GGA-PBE gives AgF in Pm-3m (-2% biaxial strain in the (001) plane) (remark: doubtful) an electronic density of states near the Fermi level (within about 0.2 eV) of 0.115 states/eV per atom.

PET-OMAD-S+D3(BJ) (machine-learned potential) predicts that BaTiO₃ in C222₁, no. 20 (+2.4% biaxial strain in the (001) plane) has a total energy per atom referenced to zero strain of 12.61 meV atom⁻¹ and an average of the two in-plane principal stresses (tension taken as positive) of 6.269 GPa.

PET-OMat-S (machine-learned potential) gives hexagonal close-packed Nb a cell volume per atom of 18.9 Å3/atom. Experiment gives Nb (Im-3m) a volume of 17.98 Å³/atom (diffraction).

r²SCAN predicts that I₂O₅ in P2₁/c, no. 14 (+3% biaxial strain in the (010) plane) has a cell length a of 11.37 angstrom, a unit cell dimension b of 4.971 angstrom, a c lattice constant of 8.482 angstrom, a calculated density of 4.844 g/cm³, a mean nearest-neighbour distance of 1.814 angstrom and a shortest O–X distance (X in the first shell) of 1.774 angstrom. In the lab, I2O5 (P21/c) shows a = 11.036, b = 5.063, c = 8.135 Å (diffraction, on the paper's own axes). In the lab, unstrained I2O5 (P21/c) shows a density of 5.08 g/cm³.

GGA-PBE gives wurtzite InP in P63mc a cell volume per atom of 26.4 Å3/atom. Experimentally, InP (F-43m) has a volume of 25.03 Å³/atom (diffraction).

PET-MAD-S 1.6+D3(BJ) (machine-learned potential) predicts that Cu₂Ti₃TeP₆O₂₄ in R3, no. 146 (+1.5% biaxial strain in the (0001) plane) has a cell volume per atom of 12.8 Å3/atom.

GGA-PBEsol gives YAlO₃ in Imma, no. 74 a polycrystalline shear wave velocity of 4.392 km/s and a Debye temperature (elastic) of 674.4 K. As measured, YAlO3 (perovskite structure, Pnma) has a transverse speed of sound of 4.57 km/s (polycrystal).

GGA-PBEsol gives Zr2GeSiO8 in P3 (+1.5% uniaxial strain along [11-20]) an effective mass of electrons of 0.79 mₑ.

GGA-PBEsol predicts that ordered Mg₀.₂Zn₀.₈O in I4̄, no. 82 has an E_form of -1.73 eV/atom.

r²SCAN gives In₂AlP₂Sb in I4̄m2, no. 119 (+1.5% biaxial strain in the (001) plane) (remark: without LO-TO splitting) a highest-frequency Γ mode without LO–TO splitting of 367 cm⁻¹.

GFN1-xTB (tight binding) predicts that ordered Ge₀.₁₂₅Si₀.₈₇₅ in Cmm2, no. 35 (at 4.5 GPa) has a calculated electronic band gap of 0.00 eV.

r²SCAN gives hcp Hf (remark: doubtful) an avg. Fermi velocity v_F of 4.287 10⁵ m/s.

WC gives ordered In₀.₇₅Al₀.₂₅P in P4̄3m, no. 215 (+1.2% biaxial strain in the (001) plane) an effective mass of electrons of 0.10 mₑ.

GGA-PBEsol predicts that a sheet of MoS2 (-1.6% biaxial strain in its plane) has a calculated lowest direct band-gap energy E_dir of 1.995 eV.

GGA-PBEsol predicts that MgLuIn3Tl3 in P-4m2 (-0.5% biaxial strain in the (001) plane) has a calculated electronic band gap of 0.00 eV.

LDA predicts that a freestanding sheet of ordered Hf₀.₅Zr₀.₅Se₂ (+1.5% uniaxial strain along a shortest lattice vector) has an EA of 5.37 eV.

HSE03 gives PtSe in P4₂/m, no. 84 a calculated electronic band gap of 0.78 eV.

PET-MAD-S 1.6 (machine-learned potential) gives Na2Be2AsSb in P-6m2 (remark: without LO-TO splitting) a highest-frequency Γ mode without LO–TO splitting of 604 cm⁻¹.

HSE06@PBE gives SnZnS₂ in Cm, no. 8 a calculated lowest direct band-gap energy E_dir of 2.076 eV.

GGA-PBEsol predicts that BaSrZrTiO6 in Pmm2 has a cell volume per atom of 13.4 Å3/atom.

HSE06@PBE predicts that alpha-CsCl has a calculated lowest direct band-gap energy E_dir of 6.493 eV. In experiments on it, the band gap is 8.2 eV.

GLLB-SC predicts that Sr₂ZnWO₆ in P2₁/c, no. 14 (+1.5% uniaxial strain along [010]) (remark: doubtful) has a m_h* (harmonic average over directions) of 0.950 mₑ.

GGA-PBEsol predicts that ordered Ba₀.₅Sr₀.₅HfO₃ in P4/mmm, no. 123 (-3% biaxial strain in the (110) plane) has a strain perpendicular to the (110) plane of 2.079 %.

HSE06@PBE gives h-BN in P6₃/mmc, no. 194 (+1.5% biaxial strain in the (0001) plane) a calculated electronic band gap of 4.69 eV. In the lab, unstrained BN (hexagonal, P63/mmc) shows a band gap of 6.4 eV (approximate).